DFT results

We ran SCAN+rVV10 on the (100) surface of ZrRhPdAl (I-4m2) (4.1 Å film) and found that its electronic density of states near the Fermi level (within about 0.2 eV) is 0.575 states/eV per atom.
We ran r²SCAN on a neutral In-on-Rh antisite in RhIn6 (P4/mmm) (28-atom cell, Rh-rich) and found that its formation energy is 1.87 eV.
When GaSc3Zn2 (P4/mmm, No. 123) is calculated with r2SCAN+SOC, the E_form is -0.51 eV atom⁻¹.
When a (100)-oriented surface of MgRhZr (P4/nmm, No. 129) (16.2 Å film) is calculated with LDA, the work function φ is 4.11 eV.
We ran PET-OMAD-S (machine-learned potential) on a (010)-oriented surface of Hf2Mo3Si4 (P21/c, No. 14) (6.7 Å film) and found that its γ_surf is 2.50 J/m².
We ran rVV10 on AuBi2F12 (P-1) and found that its calculated band-gap energy is 0.00 eV.
We ran TM on a (110)-oriented surface of Mg4NiRh (P4/mmm, No. 123) (6.6 Å film) and found that its work function φ is 3.98 eV.
When a Pd dopant on a Ni site in LaNNi (P42/mmc, No. 131) (12.5% Pd) is calculated with MS0, the electronic density of states near the Fermi level (within about 0.4 eV) is 0.340 states/eV per atom.
When a neutral O vacancy (site 1 of 3) in huntite-type Al3B4DyO12 (40-atom cell) is calculated with r²SCAN, the total spin magnetic moment of the cell is 10 μ_B and the largest on-site spin moment is 4.809 μ_B.
When Nb3Ta2Zr (P4/mmm, No. 123) is calculated with HSEsol, the electronic density of states near the Fermi level (within about 0.2 eV) is 1.245 states/eV per atom.
When a (11-20)-oriented surface of Al4CoCu2 (R-3m, No. 166) (6.9 Å film) is calculated with LDA (remark: doubtful), the work function φ is 4.40 eV.
We ran HSE06 on the (010) surface of LuBiO4 (C2/c) (10.9 Å film) and found that its mean NN distance is 2.036 Å, its extent of the slab's atomic coordinates along the surface normal is 10.32 Å and its minimum nearest-neighbour distance is 1.986 Å.
When a (100)-oriented surface of Mo5NbTa2 (I4/mmm, No. 139) (6.7 Å film) is calculated with HSE06, the calculated band-gap energy is 0.00 eV.
When ordered AgInTe0.25Se1.75 (P1, No. 1) is calculated with r²SCAN, the E_form is -0.47 eV atom⁻¹.
We ran SevenNet-0 (machine-learned potential) on a (110)-oriented surface of Fe3Ni8 (C2/m, No. 12) (9.5 Å film) and found that its γ_surf is 2.17 J/m².
We ran r²SCAN on HfN4NbVZr (P1, No. 1) and found that its electronic density of states near the Fermi level (within about 0.4 eV) is 0.248 states/eV per atom and its alloy formation enthalpy from the Cm parent compounds Hf2NbVN4 and Zr2NbVN4 is -0.101 meV per atom.
We ran MACE-MPA-0 (machine-learned potential) on BiCu4InSn2 (Pmm2, No. 25) and found that its bulk modulus B0 is 65 GPa.
We ran HSE06 on BaH2TeO2F4 (Pmn21) and found that its E_form is -2.18 eV atom⁻¹.
When Fe6CoSi (P4/mmm) is calculated with PBEsol+DMFT, the largest screened d-shell local moment in the paramagnetic phase is 2.106 μ_B and the largest equal-time local magnetic moment of any d shell is 2.462 μ_B.
When CuIrRu (P4/nmm, No. 129) is calculated with r2SCAN+D3(BJ)-ATM, the E_form is 0.05 eV atom⁻¹.
Measurements on LaLuO3 (Pnma) find an optical gap of 5.6 eV (at an unstated temperature, on a single crystal). When LaLuO3 (R-3, No. 148) is calculated with TASK, the calculated minimum direct band gap is 5.767 eV.
We ran evGW@r2SCAN on ZnGeO3 (Pnma) and found that its calculated widest gap in the density of states around EF is 4.780 eV and its calculated energy of the lowest unoccupied state relative to the highest occupied state is 4.780 eV.
When a (010)-oriented surface of Fr2I5Tl3 (C2/m, No. 12) (5.1 Å film) is calculated with HSEsol, the CBM depth below vacuum is 1.72 eV.
We ran mTASK on InNi6Sn (P-6m2, No. 187) and found that its electronic density of states near the Fermi level (within about 0.4 eV) is 0.942 states/eV per atom.
We ran HSE12s on the neutral N interstitial in AgPt3 (P-6m2, No. 187) (36-atom cell) and found that its electronic density of states near the Fermi level (within about 0.4 eV) is 0.646 states/eV per atom.
We ran GAM on pyrite-type N2Pd (Pa-3, No. 205) and found that its mean atomic volume is 13.5 Å³/atom.
When an Al dopant on a Ga site (next to 1 Ga, 1 S and 2 Te) in a sheet of Ga3SSeTe (5.56% Al) is calculated with HSE06, the height difference Δz between the highest and lowest atoms is 4.980 Å, the mean dopant-site bond length (CN = 4) is 2.494 Å and the per-atom area change ΔA/A0 is 0.078 %.
We ran HSE06 on O6RhScSr3 (R-3c, No. 167) and found that its calculated widest gap in the density of states around EF is 4.210 eV and its calculated energy of the lowest unoccupied state relative to the highest occupied state is 4.210 eV.
We ran r²SCAN on a Zn dopant on a Co site in thortveitite-type Co2O7P2 (1 in 6) and found that its a is 6.517 Å, its b-axis lattice constant is 8.306 Å, its unit-cell parameter c is 4.485 Å, its mean dopant-site bond length (CN = 6) is 2.169 Å and its relative change in volume per atom is -0.475 %.
When Ge4SiSn7 (P3m1, No. 156) is calculated with r²SCAN, the a is 4.373 Å and the unit-cell parameter c is 21.52 Å.
When Sc2GaAlO6 (R-3) is calculated with SevenNet-0 (machine-learned potential), the mean atomic volume is 10.5 Å³/atom.
When a neutral Ti-on-Cu antisite defect (16-fold site) in Cu5Ti (F-43m, No. 216) (24-atom cell, Cu-rich) is calculated with WC (remark: doubtful: it includes the strain energy of another functional's geometry), the formation energy is 0.37 eV.